Computed values

DFT (PBEsol) gives HgGeSe2 (Pmn21, orthorhombic) a lattice parameter a of 3.916 Å, a lattice parameter b of 4.560 Å, a unit-cell edge length c of 10.51 Å, a theoretical density of 7.629 g/cm^3, an average nearest-neighbor distance ⟨dNN⟩ of 2.484 Å and a minimum first-shell distance around Se of 2.418 Å.
DFT (PBE) gives Sr2NbInO6 (Fm-3m) (at 3 GPa) a lattice parameter a of 8.196 Å, a theoretical density of 5.779 g/cm^3, an average nearest-neighbor distance ⟨dNN⟩ of 2.173 Å, a minimum first-shell distance around O of 1.973 Å, a distance from oxygen to the furthest atom in its first coordination sphere of 2.125 Å and a ΔV/V of -1.954 %.
DFT (PBE) gives Hf3Mn2Cu9P7 (Amm2, orthorhombic) a lattice parameter a of 3.672 Å, a lattice parameter b of 25.09 Å and a unit-cell edge length c of 6.344 Å.
PBE+U gives TlNiVO4 (Pnma, orthorhombic) a lattice parameter a of 9.342 Å, a lattice parameter b of 3.080 Å and a unit-cell edge length c of 10.97 Å.
Measurements on unstrained PtSe2 (1T, P-3m1) find a = 3.728, c = 5.081 Å. Measurements on unstrained PtSe2 (P-3m1) find a density of 9.53 g/cm³. PBE+D3(BJ) predicts that 1T-platinum(IV) selenide (P-3m1, trigonal) (biaxial ε∥ = +2.4%, (0001) plane) has a lattice parameter a of 3.862 Å, a unit-cell edge length c of 4.667 Å, a theoretical density of 9.723 g/cm^3, an average nearest-neighbor distance ⟨dNN⟩ of 2.547 Å, a minimum first-shell distance around Pt of 2.547 Å and a distance from platinum to the furthest atom in its first coordination sphere of 2.547 Å.
DFT (PBE) predicts that γ-titanium monohydride (P42/mmc, tetragonal) has a lattice parameter a of 2.949 Å, a unit-cell edge length c of 4.597 Å, a theoretical density of 4.061 g/cm^3, an average nearest-neighbor distance ⟨dNN⟩ of 1.869 Å, a minimum first-shell distance around Ti of 1.869 Å and a distance from titanium to the furthest atom in its first coordination sphere of 1.869 Å.
DFT (PBE) predicts that Pt2Cu3Al5 (P4/mmm, tetragonal) has a lattice parameter a of 3.143 Å, a unit-cell edge length c of 14.19 Å, a theoretical density of 8.478 g/cm^3, an average nearest-neighbor distance ⟨dNN⟩ of 2.622 Å, a minimum first-shell distance around Pt of 2.642 Å and a distance from platinum to the furthest atom in its first coordination sphere of 3.143 Å.
rev-vdW-DF2 gives Si3C2 (R3m) (-1.5% biaxial strain in the (0001) plane) a lattice parameter a of 3.081 Å, a unit-cell edge length c of 42.65 Å, a theoretical density of 3.077 g/cm^3, an average nearest-neighbor distance ⟨dNN⟩ of 1.924 Å, a minimum first-shell distance around C of 1.619 Å and a distance from carbon to the furthest atom in its first coordination sphere of 1.902 Å.
r2SCAN meta-GGA gives RuPt (R-3m, rhombohedral) a lattice parameter a of 2.736 Å, a unit-cell edge length c of 13.35 Å, a theoretical density of 17.05 g/cm^3, an average nearest-neighbor distance ⟨dNN⟩ of 2.729 Å, a minimum first-shell distance around Pt of 2.729 Å and a distance from platinum to the furthest atom in its first coordination sphere of 2.736 Å.
DFT (PBEsol) gives Ag3Cd3Sn2 (Pmm2, orthorhombic) a lattice parameter a of 4.615 Å, a lattice parameter b of 5.952 Å, a unit-cell edge length c of 6.017 Å, a theoretical density of 9.025 g/cm^3 and an average nearest-neighbor distance ⟨dNN⟩ of 2.902 Å.
DFT-LDA predicts that Pt2NiCu9 (P4/mmm) has a lattice parameter a of 3.610 Å, a unit-cell edge length c of 10.68 Å, a theoretical density of 12.18 g/cm^3, an average nearest-neighbor distance ⟨dNN⟩ of 2.505 Å, a minimum first-shell distance around Ni of 2.458 Å and a distance from nickel to the furthest atom in its first coordination sphere of 2.553 Å.
DFT (PBEsol) gives Mg5ZnO6 (P31m, trigonal) (pressurized to 15 GPa) a lattice parameter a of 5.856 Å, a unit-cell edge length c of 4.097 Å, a theoretical density of 3.861 g/cm^3, an average nearest-neighbor distance ⟨dNN⟩ of 1.948 Å, a minimum first-shell distance around Zn of 1.973 Å and a distance from zinc to the furthest atom in its first coordination sphere of 2.048 Å.
As measured, LuFe2 (C15 Cu2Mg type, Fd-3m) has a = 7.222 Å. DFT (PBE) gives C15 LuFe2 (Fd-3m, cubic) (ferromagnetic) a lattice parameter a of 7.147 Å, a theoretical density of 10.43 g/cm^3 and an average nearest-neighbor distance ⟨dNN⟩ of 2.672 Å.
DFT (PBE) gives Pb4S3Se (R-3m, rhombohedral) (pressurized to 6 GPa) a lattice parameter a of 4.151 Å, a unit-cell edge length c of 40.65 Å, a theoretical density of 8.244 g/cm^3, an average nearest-neighbor distance ⟨dNN⟩ of 2.925 Å, a minimum first-shell distance around S of 2.914 Å and a distance from sulfur to the furthest atom in its first coordination sphere of 2.916 Å.
DFT (PBE) gives Ni2GeSi (P21/m) (-1% uniaxial strain along [010]) a lattice parameter a of 5.310 Å, a lattice parameter b of 3.371 Å, a unit-cell edge length c of 5.795 Å, a theoretical density of 6.983 g/cm^3, an average nearest-neighbor distance ⟨dNN⟩ of 2.317 Å and a minimum first-shell distance around Si of 2.288 Å.
DFT (PBE) predicts that Pd2NiSb (Pmma, orthorhombic) has a lattice parameter a of 9.035 Å, a lattice parameter b of 5.743 Å and a unit-cell edge length c of 4.782 Å.
r2SCAN meta-GGA predicts that Ca4CI4 (I4/mmm, tetragonal) has a lattice parameter a of 5.422 Å, a unit-cell edge length c of 18.26 Å, a theoretical density of 4.205 g/cm^3, an average nearest-neighbor distance ⟨dNN⟩ of 2.945 Å, a minimum first-shell distance around I of 3.293 Å and a distance from iodine to the furthest atom in its first coordination sphere of 3.348 Å.
DFT (PBEsol) gives Cu3In5 (Pm, monoclinic) (biaxial ε∥ = -1%, (001) plane) a lattice parameter a of 5.835 Å, a lattice parameter b of 3.296 Å, a unit-cell edge length c of 8.240 Å, a theoretical density of 8.116 g/cm^3, an average nearest-neighbor distance ⟨dNN⟩ of 2.618 Å and a minimum first-shell distance around Cu of 2.505 Å.
As measured, Ta2O5 (phase not stated) at ambient pressure has a density of 8.02 g/cm³. DFT (PBEsol) predicts that tantalum(V) oxide (I4/mmm, tetragonal) (pressurized to 10 GPa) has a lattice parameter a of 5.195 Å, a unit-cell edge length c of 9.080 Å, a theoretical density of 5.988 g/cm^3, an average nearest-neighbor distance ⟨dNN⟩ of 1.864 Å, a minimum first-shell distance around O of 1.831 Å and a distance from oxygen to the furthest atom in its first coordination sphere of 1.889 Å.
DFT (PBE) gives Al3P2As (P3m1, trigonal) ([1-100] axis strained uniaxially by -1.5%) a lattice parameter a of 3.899 Å, a unit-cell edge length c of 19.45 Å, a theoretical density of 2.797 g/cm^3, an average nearest-neighbor distance ⟨dNN⟩ of 2.397 Å, a minimum first-shell distance around As of 2.427 Å and a distance from arsenic to the furthest atom in its first coordination sphere of 2.481 Å.
DFT (PBE) predicts that SrTaNb2C6 (Cm) has a lattice parameter a of 6.915 Å, a lattice parameter b of 11.53 Å, a unit-cell edge length c of 3.357 Å, a theoretical density of 6.881 g/cm^3, an average nearest-neighbor distance ⟨dNN⟩ of 1.731 Å and a lattice angle β of the conventional cell of 108.3 deg.
PBE+U predicts that Na2LiCrF7 (Ima2) has a lattice parameter a of 10.15 Å, a lattice parameter b of 7.464 Å and a unit-cell edge length c of 7.507 Å.
DFT (PBE) predicts that MoIrO6 (P4/mmm) (at 5 GPa) has a lattice parameter a of 3.765 Å, a unit-cell edge length c of 7.538 Å, a theoretical density of 5.970 g/cm^3, an average nearest-neighbor distance ⟨dNN⟩ of 1.879 Å, a minimum first-shell distance around Mo of 1.873 Å and a distance from molybdenum to the furthest atom in its first coordination sphere of 1.882 Å.
Measurements on GaI3O9 (P63) find a = 9.092, c = 5.286 Å (290 K, diffraction). DFT (PBE) gives GaI3O9 (P63) a lattice parameter a of 9.216 Å, a unit-cell edge length c of 5.469 Å, a theoretical density of 4.908 g/cm^3 and an average nearest-neighbor distance ⟨dNN⟩ of 1.850 Å.